DFT results

- In₃La₃TlGa₂ in No. 174: PET-OMAD-S (machine-learned potential) GH 26.11 GPa, VRH-averaged elastic modulus E 67.97 GPa, C11 87.39 GPa, C12 33.50 GPa, C13 47.02 GPa, C33 84.79 GPa
- PbCu₂S₂ in No. 139: AM05 GH 27.87 GPa, VRH-averaged elastic modulus E 74.85 GPa, C11 130.5 GPa, C12 50.48 GPa, C13 59.12 GPa
- Li₄SbVO₆ in No. 5: MACE-MPA-0 (machine-learned potential) GH 48.11 GPa, VRH-averaged elastic modulus E 122.9 GPa, Poisson's ratio (Voigt–Reuss–Hill average) 0.277, longitudinal wave velocity of the polycrystalline aggregate 6.077 km s⁻¹, transverse wave speed cT in a polycrystalline solid 3.373 km s⁻¹, Debye characteristic temperature from elastic data 524.5 K
- wurtzite InN in P63mc: GFN1-xTB (tight binding) GH 28.55 GPa, VRH-averaged elastic modulus E 76.22 GPa, C11 118.7 GPa, C12 56.93 GPa, C13 52.32 GPa, C33 130.8 GPa; vs measured: C12 104 GPa (298 K); InN (P63mc): C11 225 GPa (film, grazing-incidence inelastic x-ray scattering), C13 108 GPa (film, grazing-incidence inelastic x-ray scattering), C33 265 GPa (film, grazing-incidence inelastic x-ray scattering)
- SnSi3 in P-4m2: GFN1-xTB (tight binding) GH 32.71 GPa, VRH-averaged elastic modulus E 86.41 GPa, C11 128.4 GPa, C12 45.16 GPa, C13 64.93 GPa, C33 116.9 GPa
- Hf₃Co₄Ni₂Si₆ in No. 22: SevenNet-0 (machine-learned potential) GH 47.36 GPa, VRH-averaged elastic modulus E 130.3 GPa, Poisson's ratio (Voigt–Reuss–Hill average) 0.376, longitudinal wave velocity of the polycrystalline aggregate 5.243 km s⁻¹, transverse wave speed cT in a polycrystalline solid 2.336 km s⁻¹, Debye characteristic temperature from elastic data 329.7 K
- SnSi11 in R3: LDA GH 57.36 GPa, VRH-averaged elastic modulus E 141.9 GPa, C11 176.3 GPa, C12 52.32 GPa, C13 37.30 GPa
- PtCuAl in No. 156: EAM (force field) (remark: doubtful: it relaxed to a cell whose proportions differ from the given one's by over 8%) GH 45.98 GPa, VRH-averaged elastic modulus E 125.0 GPa, C11 236.2 GPa, C12 129.9 GPa, C13 96.95 GPa, C33 215.2 GPa